DFT results

Within rev-vdW-DF2, ceria (CeO2) (Fm-3m) is found to have a theoretical least direct gap of 1.94 eV. Experiment gives it a smallest direct gap of 3.27 eV (cubic fluorite, powder, UV-vis absorption).
Within r2SCANh, rutile MnF2 (P42/mnm, No. 136) is found to have a theoretical least direct gap of 4.27 eV. In experiments on MnF2 (P42/mnm), the band gap is 9.0 eV (rutile).
Within G0W0 from HSE06, spinel CdIn2S4 (r2SCAN-optimized structure) is found to have a theoretical least direct gap of 2.75 eV. Measurements on it find a smallest direct gap of 2.62 eV (spinel, 300 K, allowed transition, optical).
Na3WO4Cl (P4/nmm, No. 129) was studied in LDA, where its theoretical least direct gap equals 4.65 eV.